Simulation summary

Sc4Co4Ge7 in I4/mmm | DFT-r2SCAN | bulk modulus: 124 GPa
TlCrO3 in Pnma | r2SCAN+U+rVV10 | bulk modulus: 203 GPa
Cu3Au-type Ir<sub>3</sub>Sc | DFT-r2SCAN | bulk modulus: 265 GPa
Zr<sub>4</sub>HfScGe<sub>4</sub> in P4/m, #83 | DFT-r2SCAN | bulk modulus: 126 GPa
La2Mn2Co15 in R-3m | DFT-r2SCAN | bulk modulus: 135 GPa
CrPb<sub>3</sub>O<sub>6</sub> in P2<sub>1</sub>/m, #11 | r2SCAN+U | bulk modulus: 40 GPa
zinc-blende ZnPo | DFT-r2SCAN | bulk modulus: 42 GPa
Zn<sub>2</sub>Si<sub>2</sub>As<sub>3</sub>P in C2, #5 | r2SCAN+rVV10 | bulk modulus: 83 GPa
Ag9AlS6 in P1 | DFT-r2SCAN | bulk modulus: 64 GPa
Sn<sub>2</sub>Co in I4/mcm, #140 | DFT-r2SCAN | bulk modulus: 105 GPa
HfLiSe<sub>2</sub> in P-3m1, #164 | DFT-r2SCAN | bulk modulus: 58 GPa
ThRhC2 in Amm2 | DFT-r2SCAN | bulk modulus: 183 GPa
Cd3BeS4 in I-42m | r2SCAN+rVV10 | bulk modulus: 71 GPa
NaAsTe2 in R-3m | r2SCAN+rVV10 | bulk modulus: 37 GPa
Sr4Ga2O7 in P21/c | DFT-r2SCAN | bulk modulus: 75 GPa
In3AsP2 in Imm2 | DFT-r2SCAN | bulk modulus: 65 GPa
orthorhombic CuGeO<sub>3</sub> in Pmma, #51 | r2SCAN+U+rVV10 | bulk modulus: 66 GPa; vs experiment: bulk modulus = 40 GPa (energy-dispersive synchrotron X-ray diffraction)
Sc2Mg3 in I4/mmm | r2SCAN+rVV10 | bulk modulus: 49 GPa
NdCu3Fe4O12 in Im-3 | r2SCAN+U | bulk modulus: 208 GPa
Al<sub>2</sub>Ra<sub>4</sub>O<sub>7</sub> in P2<sub>1</sub>/c, #14 | DFT-r2SCAN | bulk modulus: 56 GPa
FeAg<sub>2</sub>GeS<sub>4</sub> in Pmn2<sub>1</sub>, #31 | DFT-r2SCAN | bulk modulus: 63 GPa
B2 AuLu in Pm-3m, #221 | DFT-r2SCAN | bulk modulus: 107 GPa
SnCd<sub>2</sub>SiP<sub>4</sub> in I-4, #82 | r2SCAN+rVV10 | bulk modulus: 76 GPa
AlGa<sub>2</sub>InO<sub>6</sub> in Pna2<sub>1</sub>, #33 | DFT-r2SCAN | bulk modulus: 119 GPa
CuSc<sub>3</sub>Si<sub>2</sub> in Pnma, #62 | r2SCAN+rVV10 | bulk modulus: 95 GPa
Zr2Ir3In2 in R-3m | DFT-r2SCAN | bulk modulus: 162 GPa
K<sub>2</sub>GeH<sub>6</sub> in Fm-3m, #225 | r2SCAN+rVV10 | bulk modulus: 21 GPa
ZnGa2SnP4 in I-42m | DFT-r2SCAN | bulk modulus: 80 GPa
rhombohedral In<sub>2</sub>ZnS<sub>4</sub> in R3m, #160 | r2SCAN+rVV10 | bulk modulus: 52 GPa
wurtzite-stannite Cu2HgGeS4 in Pmn21 | DFT-r2SCAN | bulk modulus: 76 GPa
Sr3ZnIn in Cmcm | DFT-r2SCAN | bulk modulus: 22 GPa
ZnMnFe4O8 in F-43m | DFT-r2SCAN | bulk modulus: 179 GPa